At the DFT-PBEsol level, InGa2P2As in Cm, #8 shows a cell length a of 6.921 angstrom, a b of 12.01 angstrom and a c-axis length of 3.978 angstrom.

At the DFT-PBE level, an oxygen atom occupying a nitrogen lattice site (ON) (site 3 of 3) in NbTi4N5 in Immm, #71 (10% O substitution) shows a cell length a of 3.031 angstrom, a b of 4.302 angstrom, a c-axis length of 15.20 angstrom, an average distance from the dopant site to its 6 nearest neighbors of 2.247 angstrom and a relative change in mean atomic volume of 0.622 %.

At the DFT-PBEsol level, ordered Mg0.25Zn0.75O in P3m1, #156 shows a cell length a of 3.248 angstrom and a c-axis length of 10.35 angstrom.

According to DFT-PBEsol, a boron atom occupying a carbon lattice site (BC) in NbTaCN in P3m1, #156 (1 out of 9) has a cell length a of 3.020 angstrom, a c-axis length of 5.438 angstrom, an average distance from the dopant site to its 6 nearest neighbors of 2.213 angstrom and a relative change in mean atomic volume of 0.535 %.

At the DFT-PBEsol level, a lithium atom occupying a magnesium lattice site (LiMg) in ordered Mg0.5Cd0.5Te in P-4m2, #115 (1 out of 8) shows a cell length a of 4.566 angstrom, a c-axis length of 6.431 angstrom, an average distance from the dopant site to its 4 nearest neighbors of 2.707 angstrom and a relative change in mean atomic volume of -0.889 %.

According to DFT-PBEsol, Co3NiSi8 in Cmmm has a cell length a of 7.515 angstrom, a b of 10.65 angstrom and a c-axis length of 3.762 angstrom.

Experiment gives Na4SiO4 (P-1) a = 5.576 Å (on the paper's own axes). According to DFT-PBEsol, Na4SiO4 in P-1, #2 has a cell length a of 5.579 angstrom, a b of 5.582 angstrom and a c-axis length of 8.439 angstrom.

As measured, Al2O3 (R-3c) has a = 4.758, c = 12.991 Å (sapphire, 298 K). At the DFT-PBE level, α-Al2O3 shows a cell length a of 4.809 angstrom and a c-axis length of 13.12 angstrom.

At the DFT-PBE level, a germanium atom occupying a gallium lattice site (GeGa) in ordered In0.5Ga0.5AlO3 in R3, #146 (1 out of 4) shows a cell length a of 5.102 angstrom, a c-axis length of 13.62 angstrom, an average distance from the dopant site to its 6 nearest neighbors of 2.000 angstrom and a relative change in mean atomic volume of 1.050 %.

At the DFT-r2SCAN level, Ni4HfAs2 in P42/mnm, #136 shows a cell length a of 6.992 angstrom and a c-axis length of 3.724 angstrom.

At the DFT-r2SCAN level, a carbon atom occupying a nitrogen lattice site (CN) (site 3 of 4) in ordered Sc0.25In0.75N in Pm, #6 (25% C substitution) shows a cell length a of 5.806 angstrom, a b of 3.479 angstrom, a c-axis length of 6.217 angstrom and a relative change in mean atomic volume of 2.306 %.

According to r²SCAN+D3(BJ), BiBr3 in C2/m has a cell length a of 7.160 angstrom, a b of 12.40 angstrom and a c-axis length of 6.853 angstrom.